Calculations on Sb2S3 (space group C2/m) with PBE+D3(BJ) yield a V/N of 23.9 Å3/atom. In experiments on Sb2S3 (Pnma), the volume is 24.38 Å³/atom (293 K, diffraction).

Calculations on rhombohedral GeSe (space group R3m) with rSCAN (remark: doubtful: it relaxed to a cell whose proportions differ from the given one's by over 8%) yield a V/N of 23.5 Å3/atom. In the lab, GeSe (Pnma) shows a volume of 22.91 Å³/atom (diffraction).

Calculations on Fe1 Ni7 (space group Cmmm) (+1.2% [001] uniaxial strain) with PET-OMat-S (machine-learned potential) yield a V/N of 10.9 Å3/atom.

With SevenNet-l3i5 (machine-learned potential), we obtain for ordered PbZr$_{0.5}$Ti$_{0.5}$O$_3$ (space group P4/mmm) a V/N of 13.7 Å3/atom.

With PBE, we obtain for Be3Zn3S4Se2 (space group Cm) (+1% uniaxial strain along [001]) a V/N of 18.3 Å3/atom.

Calculations on ordered Zn$_{0.5}$Cd$_{0.5}$WO$_3$ (space group R3) (at p = 10 GPa) with PBEsol yield a V/N of 11.0 Å3/atom.

With PBEsol, we obtain for NaCl-type SnSe a V/N of 26.3 Å3/atom. As measured, it has a volume of 27.27 Å³/atom (diffraction).

With PBE+U, we obtain for La2 Mn2 O7 Si1 (space group P2$_1$2$_1$2) a V/N of 14.8 Å3/atom.

Calculations on half-Heusler YNiBi with vdW-DF2 yield a V/N of 24.9 Å3/atom.

Calculations on ordered LaCl$_{1.5}$I$_{1.5}$ (space group Amm2) (+0.75% [100] uniaxial strain) with optB88-vdW yield a V/N of 32.7 Å3/atom.

Calculations on Ga2TeSe (space group P3m1) with r²SCAN+D3(BJ) yield a V/N of 27.4 Å3/atom.

Calculations on CaSnO2 (space group P4mm) with r²SCAN yield a V/N of 17.8 Å3/atom.

With PBEsol, we obtain for Ba2 F1 N1 (space group P$\bar{3}$m1) ((0001) biaxial strain, ε = +4.5%) a V/N of 23.4 Å3/atom.

With PBE+U, we obtain for Li2La2Cr3O10 (space group Immm) a V/N of 11.2 Å3/atom.

With PBEsol, we obtain for Ni1 Pt1 Si1 (space group F$\bar{4}$3m) (at p = 2.5 GPa) a V/N of 14.0 Å3/atom.

With PBE, we obtain for Co2 Fe1 Mn1 (space group P4mm) (remark: doubtful) a V/N of 11.0 Å3/atom.

Calculations on NbMoS2Se2 (space group P3m1) with GFN1-xTB (tight binding) yield a V/N of 17.6 Å3/atom.

Calculations on ordered Zr$_{0.25}$Ti$_{0.75}$Si$_{0.5}$Ge$_{0.5}$ (space group Pmm2) with PET-OMAD-S (machine-learned potential) yield a V/N of 15.8 Å3/atom.

With LDA, we obtain for BP (space group P63/mmc) a V/N of 10.0 Å3/atom. Experiment gives BP (F-43m) a volume of 11.77 Å³/atom (diffraction).

With PBE, we obtain for paraelectric LiTaO$_3$ a V/N of 10.9 Å3/atom. In the lab, LiTaO3 (R3c) shows a volume of 10.57 Å³/atom (293 K, diffraction).

With PBEsol, we obtain for Ba3 O9 Ta1 Ti2 (space group P4/mmm) (at p = 6 GPa) a V/N of 12.5 Å3/atom.

With PBEsol, we obtain for Al1 As3 Ga1 In1 (space group Imm2) a V/N of 24.5 Å3/atom.

With PET-OMat-S (machine-learned potential), we obtain for CuGaSSe (space group Cc) (-0.75% biaxial strain in the (001) plane) a V/N of 20.7 Å3/atom.

With rigid-ion Morse (force field), we obtain for α-cristobalite SiO$_2$ (space group P4$_1$2$_1$2) a V/N of 13.3 Å3/atom. When it is measured, the volume is 14.11 Å³/atom (10 K, diffraction).

With r²SCAN, we obtain for SnO2 (space group P6222) a V/N of 22.9 Å3/atom. Experimentally, SnO2 (P42/mnm) has a volume of 11.91 Å³/atom (diffraction).

With MACE-MPA-0 (machine-learned potential), we obtain for Ga5 N2 P3 (space group Imm2) a V/N of 16.8 Å3/atom.

Calculations on Ba1 P2 Pd2 (space group P4/mmm) with rev-vdW-DF2 yield a V/N of 20.8 Å3/atom.

With MACE-MPA-0 (machine-learned potential), we obtain for Co3NiSi4 (space group R3) (-4.5% uniaxial strain along [1-100]) a V/N of 10.6 Å3/atom.

Calculations on ordered In$_{0.4}$Al$_{0.6}$As$_{0.2}$Sb$_{0.8}$ (space group Imm2) with PBE yield a V/N of 31.1 Å3/atom.

Calculations on Al2 As5 Ga4 P1 (space group Cm) with GFN1-xTB (tight binding) yield a V/N of 23.0 Å3/atom.

Calculations on Al1 In2 Sb3 (space group P3m1) (-2% [11$\bar{2}$0] uniaxial strain) with LAK yield a V/N of 34.8 Å3/atom.

With r²SCAN+rVV10, we obtain for ordered Ge$_{0.75}$Si$_{0.25}$O$_2$ (space group Immm) a V/N of 9.0 Å3/atom.